DFT results

| Formula | Space group | System | Method | Remark | Result | observed |
|---|---|---|---|---|---|---|
| CaCu2Si2 | I4/mmm | - | r2SCAN | - | volume 16 A^3/atom | volume = 16.32 Å³/atom (diffraction) |
| Zn₁₇Pb₃S₁₇ | P3m1 | - | PBEsol | - | volume 20 A^3/atom | - |
| HgCa₂N | P3̄m1 | wavelength: 1550, thickness: 10 | PBEsol | - | polarization contrast in reflectance at 1550 nm 79 points | - |
| 1H-CaAlSi | P-6m2 | - | phonons alone in r²SCAN, at 300 K | - | electronic mean free path ℓ at T = 300 K 4.2 nm | - |
| FeTaSb | Pnma | - | r2SCAN | - | largest atomic magnetic moment 1.87 μB; magnetization 0.00 T; magnitude of the spin polarisation of the Fermi-level density of states 0.0 %; ferromagnetic stabilization energy relative to the lowest competing magnetic order -29 meV per magnetic atom | - |
| Ag3SI | R3 | - | HSE06 | - | calculated direct gap Eg^dir 1.96 eV | Ag3SI (α, Im-3m): optical gap = 1.47 eV (298 K, quenched, photoacoustic spectroscopy) |
| Li2HgSiTe4 | I-4 | - | HSE06 | - | calculated band gap 2.4 eV | - |
| NaPF₆ (sodium hexafluorophosphate) | Fm3̄m | - | r²SCAN+rVV10 | - | lowest optical phonon frequency ω_opt(Γ) -50 cm⁻¹; highest zone-centre vibrational frequency including the LO shift 923 cm⁻¹ | - |
| YBF | R-3m | - | r²SCAN+rVV10 | - | ΔHf -2.2 eV per atom | - |
| Ga₃V | I4/mmm | - | r2SCAN | - | ρ 7.51 g/cc; E_coh per atom 3.49 eV per atom; total DOS at the Fermi energy 0.186 per eV per atom | - |
| TaPdPt2 | I4/mmm | - | r2SCAN | - | magnetization M 0.0 Bohr magnetons per atom | - |
| Rb₂P₂S₆ | Immm | - | r²SCAN+rVV10 | - | magnetization M 0.0 Bohr magnetons per atom | - |
| BeK₄As₂ | R3̄m | - | r²SCAN+rVV10 | - | calculated Kane energy EP of the lowest direct interband transition 0.00 eV; calculated energy of the absorption threshold above the fundamental gap 0.83 eV | - |
| Cd₂SbI | Pna2₁ | - | r²SCAN+rVV10 | - | electron effective mass for density of states calculations 0.12 m0; m*e along the lightest axis 0.11 m0; electron effective mass in the heaviest direction 0.13 m0; energy of the next band above the CBM at the same k-point, relative to the CBM 0.77 eV; hole DOS mass 1.99 m0; minimum eigenvalue of the hole effective-mass tensor 0.48 m0 | - |
| TcAgO₂F₄ | P4̄2₁m | gap: HSE06, wavelength: 589, thickness: 500 | r²SCAN with independent particles and HSE06's gap, where absorption reaches 1 per μm | by direct transitions alone, 0.42 eV above the indirect gap | optical absorption edge taken at α = 1 μm⁻¹ 2.37 eV | - |
| K2AgAs3Se6 | P21/c | - | r²SCAN+rVV10 | - | ρ 4.40 g/cc; energy above the convex hull of competing phases -11 meV atom⁻¹; E_coh per atom 3.07 eV per atom | - |
| CdCaPCl | P3̄m1 | - | r²SCAN+rVV10 | - | volume 24 A^3/atom | - |
| LiRhGa2 | Fm-3m | - | r2SCAN | - | ΔHf -0.6 eV per atom | - |
| CaNi2Zn3 | P6/mmm | - | r2SCAN | - | ρ 6.37 g/cc; energy above the convex hull of competing phases 19 meV atom⁻¹; E_coh per atom 2.93 eV per atom; total DOS at the Fermi energy 0.46 per eV per atom | - |
| Ag₂Te₃ | C2 | - | r²SCAN+rVV10 | - | ΔHf 0.0 eV per atom | - |
| In₅Ti₂ | P4/mbm | - | r²SCAN+rVV10 | - | largest atomic magnetic moment 0.77 μB; magnetization 0.00 T; magnitude of the spin polarisation of the Fermi-level density of states 0.0 %; ferromagnetic stabilization energy relative to the lowest competing magnetic order -12 meV per magnetic atom | - |
| TlAuK₆Se₃ | P6₃mc | - | r²SCAN+rVV10 | - | ρ 3.94 g/cc; energy above the convex hull of competing phases 135 meV atom⁻¹; E_coh per atom 2.73 eV per atom | - |
| FeOCl-type zirconium nitride iodide | - | - | r²SCAN+rVV10 | - | volume 24 A^3/atom | - |
| Ba₂As₃P₄Br | P2₁/m | temperature: 300 | Boltzmann equation in PET-OMAD, on a structure that the potential relaxed and DFT didn't | - | coherence (tunnelling) conductivity normalised to total κL at 300 K (BTE, MLIP force constants) 24 %; MLIP-BTE ratio of four-phonon to total scattering for heat-conducting modes at T = 300 K 17 %; phonon MFP at 50% of cumulative κL at 300 K from the Boltzmann transport equation with an MLIP 6.2 nm | - |